Computed values

Compound; Symmetry; Functional; Lattice parameter a [Å]; c lattice constant [Å]; experiment
GeBi4Te7; P-3m1; rev-vdW-DF2; 4.389; 23.98; a = 4.36, c = 23.92 Å (powder XRD)